DFT results

When PtSe2 (P-3m1, No. 164) is calculated with rVV10 (remark: the same as without the splitting, since it is a metal in rVV10), the maximum phonon frequency at Γ with the non-analytical term correction is 205 cm⁻¹.
We ran revPBE+D3 on CuHg(SeO3)2 (P21/c, No. 14) and found that its unit-cell parameter a is 7.644 Å, its b lattice parameter is 10.473 Å, its c-axis length is 7.440 Å and its unit cell parameter beta is 94.55 °.
When Heusler Rh2MnGe (Fm-3m) is calculated with BEEF-vdW (remark: in its own antiferromagnetic order), the net magnetization is 0.00 Bohr magnetons per atom. Measurements on it find a saturation moment per atom of 1.16 μB (L2_1 Heusler).
When antifluorite K2S is calculated with PET-MAD (a learned potential that was trained on r²SCAN), at its own relaxed structure and not DFT's, the atomic volume is 33.6 Å³ per atom. Measurements on it find a volume of 33.65 Å³/atom (diffraction).
We ran LAK on NbMn2 (P63/mmc) and found that its enthalpy of formation is -0.01 eV per atom. Experiment gives it a formation enthalpy of -45.04 kJ/mol, or -0.1556 eV/atom (C14 Laves, MgZn2-type, 298 K, drop isoperibolic calorimetry in Ni bath).
We ran optB88-vdW on L21 Ru2VSi (remark: in its own antiferromagnetic order) and found that its net magnetization is 0.00 Bohr magnetons per atom.
We ran PBE0 on La5Ge3 (P63/mcm, No. 193) and found that its atomic volume is 30.8 Å³ per atom.
When α-Ti is calculated with DFT-PBEsol, the atomic volume is 16.7 Å³ per atom. Measurements on it find a volume of 17.66 Å³/atom (diffraction).